HgCuSTe (space group P3m1, trigonal)
functional: PBE+D4
density of states within about 0.2 eV of the Fermi level: 0.439 states/eV per atom
mean Fermi velocity: 4.600 10⁵ m/s

bcc gold
functional: rSCAN
volume: 17.6 Å³ per atom
lab value: Au (Fm-3m): volume = 16.88 Å³/atom (293 K, diffraction)

orthorhombic lanthanum dititanate (space group Cmc21, orthorhombic), strained +3% in shear between [001] and [100]
functional: LAK
computed smallest direct gap: 3.665 eV
lab value: La2Ti2O7 (P21): optical gap = 4.05 eV (from a Tauc plot, at an unstated temperature, by diffuse reflectance, on a powder)

beta-tin(IV) nitride, -3% biaxial (0001) strain at constant perpendicular cell length
functional: HSEsol
computed band gap: 1.66 eV
lab value: unstrained Sn3N4 (Fd-3m): band gap = 1.6 eV (powder, soft X-ray absorption and emission spectroscopy)

Ag2CuSn (space group Pmm2, orthorhombic), strained +4.5% in shear between [001] and [100]
functional: PET-OMAD-S (machine-learned potential)
energy relative to the unstrained cell: 3.695 meV/atom
shear stress: 1.460 GPa

ZrPtP2Br2 (space group Pm, monoclinic)
functional: HSE06@PBE
computed band gap: 0.40 eV

VTaSi2 (space group R-3m, rhombohedral)
functional: DFT (PBE)
computed band gap: 0.00 eV

La2BiScO6 (space group P4/mmm, tetragonal)
functional: vdW-DF-C09
remark: doubtful: it includes the strain energy of another functional's geometry
energy of formation: -2.76 eV per atom

Mo3Ir3Ge2Si (space group P-6, hexagonal)
functional: DFT-LDA
energy of formation: -0.21 eV per atom

LaTi2BiO6 (space group R32), +1.6% biaxial strain in the (0001) plane
functional: DFT (r2SCAN)
volume: 12.4 Å³ per atom

CsN2 (space group I4/mmm, tetragonal)
functional: DFT (PBEsol)
volume: 24.8 Å³ per atom

Sc3AlN4 (space group Pmmm, orthorhombic)
functional: DFT (r2SCAN)
volume: 10.7 Å³ per atom

stannic oxide (space group Pbca, orthorhombic)
functional: rigid-ion Morse (force field)
volume: 12.4 Å³ per atom
lab value: SnO2 (P42/mnm): volume = 11.97 Å³/atom (diffraction)

In3Ga3Se4Te2, two-dimensional (2D) nanosheet
functional: HSE06@PBE
computed band gap: 2.00 eV

Ba3GeO4 (space group Pm-3m, cubic)
functional: DFT (PBEsol)
bulk modulus: 84 GPa

TeTiO4 (space group Cmmm, orthorhombic)
functional: SevenNet-l3i5 (machine-learned potential)
bulk modulus: 159 GPa

eskolaite (chromium(III) oxide), at 10 gigapascals
functional: DFT (PBE)
volume: 9.3 Å³ per atom
lab value: Cr2O3 (R-3c) at ambient pressure: volume = 9.64 Å³/atom (diffraction)

Er2Mn12P7 (space group P-6, hexagonal)
functional: DFT (PBE)
lattice constant a: 9.263 Å
lattice constant c: 3.586 Å

TiSiC2 (space group P3m1)
functional: PW91
remark: doubtful
mean electron mass: 0.82 electron masses

ZrSSe, two-dimensional (2D) nanosheet
functional: DFT (PBE)
remark: doubtful
ionization potential: 5.89 eV

cadmium ferrite (space group I41/amd, tetragonal)
functional: DFT (r2SCAN)
hole mass (harmonic mean over directions): 1.194 m_e
largest spin moment on one atom: 4.063 μB

MnFe2Ni9 (space group Cmmm), -0.5% biaxial strain in the (001) plane
functional: MEAM (force field)
volume: 11.2 Å³ per atom

Cd3HgTe4 (space group Cm, monoclinic)
functional: DFT (PBEsol)
lattice constant a: 16.97 Å
lattice constant b: 4.585 Å
lattice constant c: 7.914 Å
density: 6.391 g/cm³
mean distance to the nearest neighbour: 2.803 Å
β of the conventional cell: 117.8 °

Zr2TiGeO8 (space group Cm, monoclinic), biaxially strained by +1% in the (100) plane
functional: DFT (r2SCAN)
energy relative to the unstrained cell: 1.454 meV/atom
mean in-plane stress, positive in tension: 2.073 GPa

MgZnO2 (space group Pmn21, orthorhombic)
functional: revPBE+D3(BJ)
energy of formation: -2.01 eV per atom

MgCdSSe (space group P3m1, trigonal), under uniaxial strain of +3.6% in the [11-20] direction
functional: PET-OMAD-S (machine-learned potential)
volume: 25.6 Å³ per atom

GaAl2N2As (space group Imm2, orthorhombic)
functional: DFT (PBE)
transverse speed of sound in a polycrystal: 3.841 km/s
elastic Debye temperature: 527.1 K

InAuP2 (space group P-4m2, tetragonal)
functional: PET-OMat-S (machine-learned potential)
volume: 23.2 Å³ per atom

Cs2SnPbCl6 (space group P4/mmm, tetragonal)
functional: MACE-MPA-0 (machine-learned potential)
volume: 36.9 Å³ per atom

PtPdGeSi (space group Pm, monoclinic), biaxially strained by +3% in the (010) plane
functional: PET-OMAD-S (machine-learned potential)
volume: 15.6 Å³ per atom

Ga3AlN2As2 (space group Cm, monoclinic)
functional: DFT (PBEsol)
volume: 16.2 Å³ per atom

manganese nickel nitride (space group Pm-3m, cubic)
functional: DFT (PBEsol)
spin polarisation near the Fermi level: 2.98 %
largest spin moment on one atom: 1.849 μB